When a neutral O vacancy (VO) (site 2 of 2) in ordered Mg0.5Zn0.5O (Cmmm) (32-atom cell) is calculated with GGA-PBEsol, the calculated max. energy gap near E_F is 1.943 eV and the calculated energy of the lowest unoccupied state relative to the highest occupied state is 1.943 eV. Experiment gives Mg0.5Zn0.5O (alloy, P63mc) a band gap of 4.5 eV (film).
When ordered Sn0.5Si0.5O2 (P-421m) is calculated with PBEsol+D3, the calculated max. energy gap near E_F is 1.455 eV and the calculated energy of the lowest unoccupied state relative to the highest occupied state is 1.455 eV.
We ran LAK on neutral antisite Al on the P sublattice (AlP) (next to 1 Al and 3 In) in InAl2P3 (P3m1) (24-atom cell) and found that its calculated max. energy gap near E_F is 0.490 eV and its calculated energy of the lowest unoccupied state relative to the highest occupied state is 0.000 eV.
We ran GGA-PBEsol on P-site Ge (GeP) in zircon-type YPO4 (1 in 6) (remark: doubtful: the moment doesn't fit the electron count, so bands are partly filled on this k-mesh) and found that its calculated max. energy gap near E_F is 5.430 eV and its calculated energy of the lowest unoccupied state relative to the highest occupied state is 0.000 eV. In the lab, undoped YPO4 (I41/amd) shows an optical gap of 8.55 eV (powder, 7 K, exciton peak in VUV luminescence excitation spectrum).